According to hybrid DFT (HSE06), SrMgSbH (space group P3m1) has a cell volume per atom of 23 A^3/atom.

According to PET-OMAD-S (machine-learned potential), AuRbI$_2$ (space group P6$_3$/mmc) has a cell volume per atom of 60 A^3/atom.

At the hybrid DFT (HSE06) level, Cu$_3$K$_2$CsAs$_2$ (space group R$\bar{3}$m) (at 2 GPa) shows a cell volume per atom of 25 A^3/atom.

At the optB88-vdW level, CoAsS (space group Pmn21) shows a cell volume per atom of 15 A^3/atom. Experimentally, CoAsS (Pca21) has a volume of 14.51 Å³/atom (diffraction).

At the DFT (PBEsol) level, HgCdRb$_2$Sb$_2$ (space group P$\bar{6}$m2) shows a cell volume per atom of 36 A^3/atom.

At the DFT-LDA level, PtIrSr$_2$C$_2$ (space group Pmmm) shows a cell volume per atom of 19 A^3/atom.

At the rVV10 level, SnTiZrS$_6$ (space group P3m1) shows a cell volume per atom of 22 A^3/atom.

According to DFT (r2SCAN), CdSnO$_3$ (cadmium metastannate) (space group R3c) has a cell volume per atom of 12 A^3/atom.

At the PET-OMAD-S (machine-learned potential) level, stannite copper cadmium germanium sulfide shows a cell volume per atom of 19 A^3/atom. When Cu2CdGeS4 (Pmn21) is measured, the volume is 19.85 Å³/atom (diffraction).

At the B3LYP level, Sr$_4$AsSe$_2$I (space group P2/m) shows a cell volume per atom of 34 A^3/atom.

At the AM05 level, NbTaSrCa$_2$BaO$_9$ (space group P3m1) shows a cell volume per atom of 16 A^3/atom.

At the SevenNet-l3i5 (machine-learned potential) level, AlAgNiTi (space group F$\bar{4}$3m) (at 8 GPa) shows a cell volume per atom of 13 A^3/atom.

According to HSE06+D3, ScLuTe$_2$BrCl (space group Pmm2) ((001) plane strained biaxially by -1.5%) has a cell volume per atom of 31 A^3/atom.

According to DFT (PBEsol), Ga$_2$InP$_2$Sb (space group Cm) (remark: doubtful: it relaxed to a cell whose proportions differ from the given one's by over 8%) has a cell volume per atom of 24 A^3/atom.

According to optB88-vdW, PdNaPS$_4$ (space group I4/mcm) has a cell volume per atom of 24 A^3/atom. Experiment gives it a volume of 23.33 Å³/atom (diffraction).

According to HISS, Mo$_6$V$_4$TiZr (space group C2/m) has a cell volume per atom of 15 A^3/atom.